Computed values

Crystal, Space group, System, Method, Remark, Volume [Å³ per atom], measured
ScInBiO2, I4mm, -, PBEsol, -, 17.9, -
trigonal La2AgIn3, #156, -, HSE06, -, 27.8, -
monoclinic Zn4CdS2Te3, #8, -, PBEsol+D3, -, 25.2, -
orthorhombic PtPbSeTe, #31, -, LDA, -, 24.5, -
TlBiS2, R-3m, -, r2SCAN+rVV10+SOC, -, 26.5, "volume 26.59 Å³/atom (295 K, diffraction)"
orthorhombic RuRh, #59, -, HSE06, -, 13.3, -
D022 VNi3, -, +0.8% uniaxial strain along [001], BLYP, -, 11.8, unstrained VNi3 (I4/mmm): volume 11.14 Å³/atom (diffraction)
monoclinic MgSeF, #12, -, vdW-DF-cx, -, 19.5, -
C40 TaGe2, -, -, HSE06, -, 16.0, volume 15.79 Å³/atom (diffraction)
tetragonal W2IrCo, #123, -, BEEF-vdW, -, 14.3, -
monoclinic NiC2N2S2, #12, -, rVV10, -, 16.0, "volume 15.96 Å³/atom (2 K, diffraction)"
CaPtN, P42/mmc, -, optB88-vdW, -, 16.9, -
monoclinic Ba2ZnO2Br2, #12, -, MS-PBEl, -, 26.3, -
tetragonal Pt4SeS3, #121, -, PET-OMAD-S (machine-learned potential), -, 19.0, -
monoclinic Ni2AgAu, #10, -, PBEsol, -, 13.7, -
InSn, P4/mmm, -, MACE-MPA-0 (machine-learned potential), doubtful: it relaxed to a cell whose proportions differ from the given one's by over 8%, 27.4, -
SiGe3, I-42d, -, GFN1-xTB (tight binding), -, 23.7, -
Ge2C3, C2/m, -, HSE12, -, 10.7, -
trigonal Zr2PdAu3Al2, #156, -, MACE-MPA-0 (machine-learned potential), -, 18.3, -
Y3Au2In, P4/mmm, +1% biaxial strain in the (100) plane, PET-OMat-S (machine-learned potential), -, 24.8, -
Ag2ZnGeSe2S2, C2, -, HSE06, -, 23.4, -
Sr2Al3Ge, P-6m2, -, r2SCAN, -, 26.9, -
monoclinic In3SeS, #10, -, r2SCAN+SOC, -, 26.0, -
Ti4FeCd, P4/mmm, -, SevenNet-0 (machine-learned potential), -, 16.4, -
YAg2In, Fm-3m, -, LDA, -, 19.7, volume 20.66 Å³/atom (diffraction)
beta-NaFeO2-type MgSiN2, -, -2.4% uniaxial strain along [100], r2SCAN, -, 10.5, -
Mg3PCl3, Pm, -, PET-OMat-S (machine-learned potential), -, 28.2, -
AlLaNi2As2, P-3m1, -, BLYP, -, 18.2, -
Heusler ZrPd2In, -, -, HSE06, -, 17.8, -
cubic V3Ru, #225, -, PBEsol, -, 12.9, -
orthorhombic Si7C, #25, -, HSE06, -, 17.2, -
tetragonal RuSn2, #140, -, r2SCAN+SOC, -, 19.6, volume 19.37 Å³/atom (diffraction)